Na2NbI6 (sodium niobium iodide) [No. 150]; r²SCAN+rVV10; net magnetic moment 0.11 μB/atom
Mg5CdS6 (magnesium cadmium sulfide) [No. 157]; DFT-r2SCAN; hole self-trapping energy 0.29 eV; depth of the self-trapped hole's level 1.57 eV
BiNbO4 [Pnna]; DFT-HSE06; computed least direct gap 4.42 eV; vs expt.: BiNbO4 (P-1): band gap = 3.36 eV (powder, diffuse reflectance)
Zr6CN2 [No. 136]; DFT-r2SCAN; bulk modulus 177 GPa